DFT results

tetragonal Al4BaGe2Si [P4/mmm, #123] by PBEsol → volume 21 Å3/atom
orthorhombic GeSi2VW2 [Cmmm, #65] by SG4 → volume 14 Å3/atom
orthorhombic Fe2GeMn4Si5 [Imm2, #44] by PBEsol → volume 13 Å3/atom
trigonal AsClSe [P3m1, #156], -1.5% isotropic strain within the (0001) plane by LDA → volume 22 Å3/atom
Na2CdSnBr6 [R3] by vdW-DF3-opt1 → volume 30 Å3/atom
monoclinic BiLaRb2Te4 [P2/m, #10] by BLYP → volume 44 Å3/atom
tetragonal HfP2V3 [I4mm, #107], +1.5% isotropic strain within the (110) plane by WC → volume 14 Å3/atom
dehydroxylated pyrophyllite (Al2O11Si4), -0.75% uniaxial strain parallel to [010] by rVV10 → volume 13 Å3/atom [lab value: unstrained Al2O11Si4 (P-1): volume 13.06 Å³/atom (diffraction)]
rhombohedral GePb2Sn [R-3m, #166] by r2SCAN → volume 35 Å3/atom
BaCa2Zn3O3S3 [R3] by r2SCAN → volume 18 Å3/atom
monoclinic Ge3SSnTe3 [Pm, #6] by optB88-vdW → volume 30 Å3/atom
trigonal AlAs4Ga2In [P3m1, #156] by PBEsol → volume 24 Å3/atom
cubic Ag5Sr [F-43m, #216] by HSE06 → volume 22 Å3/atom [lab value: Ag5Sr (P6/mmm): volume 21.47 Å³/atom (diffraction)]
monoclinic CdCs2F6Rb [C2/m, #12] by HISS → volume 21 Å3/atom
YFeB2O6 [R-3] by PBEsol (remark: not the ground state) → volume 10 Å3/atom
hexagonal B2SSbZr4 [P-6m2, #187] by r2SCAN → volume 18 Å3/atom